HSE06 gives Ge substituting for Cd in CdSiP2 [I-42d] (1 in 10) a calculated maximum gap around the Fermi energy of 0.930 eV and a calculated energy of the lowest unoccupied state relative to the highest occupied state of 0.520 eV. In the lab, undoped CdSiP2 (I-42d) shows a band gap of 2.2 eV.
PBEsol gives FeRh2Co [I-4m2, no. 119] a N(E) within ~0.2 eV of EF of 1.416 states/eV per atom, a mean magnitude of the group velocity on the Fermi surface of 2.551 10⁵ m/s, a spin polarization near EF of 10.71 %, a Hill shear modulus of 114.9 GPa, a Young's modulus E in the Hill approximation of 294.2 GPa and an elastic stiffness c11 of 315.0 GPa.
HSE06 predicts that a neutral Bi-on-Sb antisite defect in Zr6BiSb [Pm-3, no. 200] (32-atom host supercell) has a N(E) within ~0.4 eV of EF of 1.060 states/eV per atom.
BEEF-vdW gives Nb2V4MoMn [Cmmm, no. 65] a N(E) within ~0.4 eV of EF of 1.055 states/eV per atom.
r²SCAN gives the Sr2CuOsO6(100) surface [I4/m, no. 87] (5.3 Å slab) a calculated bandgap energy of 0.69 eV.
r²SCAN predicts that PtCoAl3 [P21/m, no. 11] has a formation energy per atom of -0.72 eV/atom.
PBEsol predicts that the CaZnIn4(110) surface [Cmcm, no. 63] (13.0 Å slab) (remark: doubtful) has a N(E) within ~0.2 eV of EF of 0.400 states/eV per atom.
MACE-MPA-0 (machine-learned potential) predicts that Pd6ZnIn5 [C2/m, no. 12] has a minimum optical phonon frequency ω_min at the Γ point (imaginary modes negative) of 48.76 cm-1.